DFT results

Within HSE06, SSe2Sn2Zn (P3m1, No. 156) is found to have a computed band gap of 0.64 eV. low quartz (silicon(IV) oxide) (+2.25% shear, axes [1-100] and [0001]) was studied in RS-DDH, where its computed band gap equals 10.07 eV. Experimentally, unstrained SiO2 (quartz, P3121) has a band gap of 9.0 eV (approximate). Within PET-MAD-S 1.6 (machine-learned potential), AgCaCu4 (F-43m, No. 216) is found to have a longitudinal speed of sound in a polycrystal of 4.176 km/s, a transverse speed of sound in a polycrystal of 2.254 km/s and an elastic Debye temperature of 304.1 K. Within LDA, Al5Mn (P-62m, No. 189) is found to have a lowest optical phonon at the zone centre (negative if imaginary) of 166.0 cm⁻¹. Within r2SCAN+SOC, Ti4PtAg (P4/mmm) is found to have a density of states within about 0.2 eV of the Fermi level of 0.533 states/eV per atom. Within PBEsol+D3(BJ), beryllium monoxide (P4_2/mnm, No. 136) ((001) plane strained biaxially by -1.2%) is found to have a computed band gap of 7.21 eV. When unstrained BeO (P63mc) is measured, the band gap is 10.59 eV (ground-state structure, not zinc-blende). NbSn2 (I4/mmm, No. 139) was studied in HISS, where its computed band gap equals 0.00 eV. Experimentally, NbSn2 (Fddd) has a band gap of 0 eV (a metal, no gap). Within rev-vdW-DF2, PtS6Sn2 (P-3m1, No. 164) (same cell size and shape as Sn2PtSe6) is found to have a lowest optical phonon at the zone centre (negative if imaginary) of 11.61 cm⁻¹. Hf2Ti2In (Immm) was studied in optB88-vdW, where its computed band gap equals 0.00 eV. GeN2OSi (Cm, No. 8) (+1.5% biaxial strain parallel to (001), zero out-of-plane strain) was studied in HSE06, where its computed band gap equals 5.17 eV. Cl4SSc4Se3 (Fmm2, No. 42) (+2% biaxial strain parallel to (001), zero out-of-plane strain) was studied in HSE06+D3(BJ), where its computed band gap equals 2.48 eV. AgAlMg (Cmcm, No. 63) was studied in PET-OMAD-S (machine-learned potential), where its volume equals 18.2 Å³/atom.